Calculated properties

According to r²SCAN0, Ca3AgHf3F20 (space group P63/m) has a highest magnetic moment on any atom of 0.65 μ_B and a magnetization of 0.00 T.

At the r²SCAN level, Ni6AlSi (space group P4/mmm) shows a highest magnetic moment on any atom of 0.27 μ_B, a magnetization of 0.17 T, a Fermi-level spin polarization magnitude of 72 % and an energy of the lowest non-ferromagnetic order relative to the ferromagnetic state of 12 meV per magnetic atom.

According to r²SCAN, Ca2FeTaO6 (space group P21/m) has a highest magnetic moment on any atom of 3.87 μ_B, a magnetization of 0.00 T and an energy of the lowest non-ferromagnetic order relative to the ferromagnetic state of -130 meV per magnetic atom.

According to r²SCAN+rVV10, Sc7In3 (space group Cmmm) has a highest magnetic moment on any atom of 0.52 μ_B, a magnetization of 0.00 T, a Fermi-level spin polarization magnitude of 0.00 % and an energy of the lowest non-ferromagnetic order relative to the ferromagnetic state of -9 meV per magnetic atom.

At the r²SCAN level, SnV2O6 (space group P-31m) shows a highest magnetic moment on any atom of 0.77 μ_B, a magnetization of 0.25 T and an energy of the lowest non-ferromagnetic order relative to the ferromagnetic state of 19 meV per magnetic atom.

At the r²SCAN level, Cu2FeGeSe4 (space group I-42m) shows a highest magnetic moment on any atom of 3.28 μ_B, a magnetization of 0.00 T and an energy of the lowest non-ferromagnetic order relative to the ferromagnetic state of -19 meV per magnetic atom.

According to r²SCAN, TiFe7 (space group Pmmm) has a highest magnetic moment on any atom of 2.80 μ_B, a magnetization of 1.92 T and a Fermi-level spin polarization magnitude of 50 %.

At the r²SCAN level, Rb2PdF5 (space group P4/mmm) shows a highest magnetic moment on any atom of 0.41 μ_B, a magnetization of 0.00 T and an energy of the lowest non-ferromagnetic order relative to the ferromagnetic state of -56 meV per magnetic atom.

At the HSE06 level, Cu2SBr (space group I-42d) shows a highest magnetic moment on any atom of 0.27 μ_B and a magnetization of 0.14 T.

At the r²SCAN+U+rVV10 level, NiRuF6 (space group R-3) shows a highest magnetic moment on any atom of 1.73 μ_B and a magnetization of 0.00 T.

At the r²SCAN+rVV10 level, LaRhBi2 (space group P4/nmm) (remark: the magnetic order is undecided) shows a highest magnetic moment on any atom of 0.42 μ_B, a magnetization of 0.05 T, a Fermi-level spin polarization magnitude of 7 % and an energy of the lowest non-ferromagnetic order relative to the ferromagnetic state of 1 meV per magnetic atom.

According to r²SCAN, L10 MnGa (space group P4/mmm) has a highest magnetic moment on any atom of 3.44 μ_B, a magnetization of 0.00 T, a Fermi-level spin polarization magnitude of 0.00 % and an energy of the lowest non-ferromagnetic order relative to the ferromagnetic state of -73 meV per magnetic atom. As measured, MnGa (L1_0, P4/mmm) has a saturation magnetisation of 0.78 T.

According to r²SCAN+U, WSi2O6 (space group C2/c) (remark: the magnetic order is undecided) has a highest magnetic moment on any atom of 0.91 μ_B, a magnetization of 0.21 T and an energy of the lowest non-ferromagnetic order relative to the ferromagnetic state of 0.0 meV per magnetic atom.

According to r²SCAN+U, BiMnO3 (space group C2/c) has a highest magnetic moment on any atom of 3.42 μ_B, a magnetization of 0.75 T and an energy of the lowest non-ferromagnetic order relative to the ferromagnetic state of 29 meV per magnetic atom. In experiments on it, the saturation moment per atom is 0.784 μB (monoclinic distorted perovskite, magnetization). In experiments on BiMnO3 (monoclinic perovskite, C2), the ordered moment is 3.2 μB (for Mn, 20 K, neutron powder diffraction).

At the r²SCANh level, Sr3NbO6 (space group P21/c) (remark: the magnetic order is undecided) shows a highest magnetic moment on any atom of 0.26 μ_B, a magnetization of 0.08 T and an energy of the lowest non-ferromagnetic order relative to the ferromagnetic state of 1 meV per magnetic atom.

According to r²SCAN, Nd2N (space group R-3m) (remark: 4f moments left out) has a highest magnetic moment on any atom of 0.07 μ_B, a magnetization of 0.11 T and a Fermi-level spin polarization magnitude of 15 %.

According to r²SCAN, Sr4Fe4O11 (space group Cmmm) has a highest magnetic moment on any atom of 3.68 μ_B, a magnetization of 0.00 T and an energy of the lowest non-ferromagnetic order relative to the ferromagnetic state of -166 meV per magnetic atom. Experimentally, it has an ordered moment of 3.55 μB (for Fe, the largest, as the other Fe site stays paramagnetic).

According to r²SCAN, LaRhSbO6 (space group P312) (remark: the magnetic order is undecided) has a highest magnetic moment on any atom of 0.52 μ_B, a magnetization of 0.09 T and an energy of the lowest non-ferromagnetic order relative to the ferromagnetic state of 0.0 meV per magnetic atom.

According to r²SCAN, MgNiGe2O6 (space group C2/c) (remark: the magnetic order is undecided) has a highest magnetic moment on any atom of 1.66 μ_B, a magnetization of 0.22 T and an energy of the lowest non-ferromagnetic order relative to the ferromagnetic state of -3 meV per magnetic atom.

According to r²SCAN, CrRh3 (space group P-6m2) has a highest magnetic moment on any atom of 2.46 μ_B, a magnetization of 0.00 T, a Fermi-level spin polarization magnitude of 0.00 % and an energy of the lowest non-ferromagnetic order relative to the ferromagnetic state of -316 meV per magnetic atom.

At the r²SCAN level, Ni14AlSi (space group P4/mmm) shows a highest magnetic moment on any atom of 0.89 μ_B, a magnetization of 0.54 T, a Fermi-level spin polarization magnitude of 74 % and an energy of the lowest non-ferromagnetic order relative to the ferromagnetic state of 54 meV per magnetic atom.

According to r²SCAN+U, MgV4O10 (space group P-1) has a highest magnetic moment on any atom of 0.67 μ_B, a magnetization of 0.00 T and an energy of the lowest non-ferromagnetic order relative to the ferromagnetic state of -5 meV per magnetic atom.

According to r²SCAN, Mn4Co5Ga (space group R-3m) (remark: the magnetic order is undecided) has a highest magnetic moment on any atom of 3.16 μ_B, a magnetization of 0.00 T, a Fermi-level spin polarization magnitude of 0.00 % and an energy of the lowest non-ferromagnetic order relative to the ferromagnetic state of -2 meV per magnetic atom.

According to r²SCAN, MnTa2O6 (space group P42/mnm) has a highest magnetic moment on any atom of 4.13 μ_B, a magnetization of 0.00 T and an energy of the lowest non-ferromagnetic order relative to the ferromagnetic state of -9 meV per magnetic atom.

According to r²SCAN, Zr2Co2Pb (space group P4/mbm) has a highest magnetic moment on any atom of 1.48 μ_B, a magnetization of 0.00 T, a Fermi-level spin polarization magnitude of 0.00 % and an energy of the lowest non-ferromagnetic order relative to the ferromagnetic state of -65 meV per magnetic atom.

According to r²SCAN+U, AlMoO3 (space group P21/c) has a highest magnetic moment on any atom of 1.66 μ_B, a magnetization of 0.00 T and an energy of the lowest non-ferromagnetic order relative to the ferromagnetic state of -215 meV per magnetic atom.

At the r²SCAN+U level, Y5Mo2O12 (space group C2) shows a highest magnetic moment on any atom of 0.71 μ_B, a magnetization of 0.05 T and an energy of the lowest non-ferromagnetic order relative to the ferromagnetic state of 116 meV per magnetic atom.

According to r²SCAN, VO (space group Pmmn) has a highest magnetic moment on any atom of 2.05 μ_B, a magnetization of 0.00 T and an energy of the lowest non-ferromagnetic order relative to the ferromagnetic state of -451 meV per magnetic atom.

According to r²SCAN, ZrVO4 (space group I41/a) has a highest magnetic moment on any atom of 0.74 μ_B, a magnetization of 0.18 T and an energy of the lowest non-ferromagnetic order relative to the ferromagnetic state of 2 meV per magnetic atom.

According to r²SCAN, CuCoMn4S8 (space group F-43m) has a highest magnetic moment on any atom of 3.62 μ_B, a magnetization of 0.58 T and a Fermi-level spin polarization magnitude of 100 %.

According to r²SCAN, Sr3Ge4O12 (space group Im-3m) (remark: the magnetic order is undecided) has a highest magnetic moment on any atom of 0.15 μ_B, a magnetization of 0.10 T, a Fermi-level spin polarization magnitude of 59 % and an energy of the lowest non-ferromagnetic order relative to the ferromagnetic state of 1 meV per magnetic atom.

At the r²SCAN level, TbFeB (space group Pnma) (remark: 4f moments left out) shows a highest magnetic moment on any atom of 1.94 μ_B, a magnetization of 0.00 T, a Fermi-level spin polarization magnitude of 0.00 % and an energy of the lowest non-ferromagnetic order relative to the ferromagnetic state of -47 meV per magnetic atom.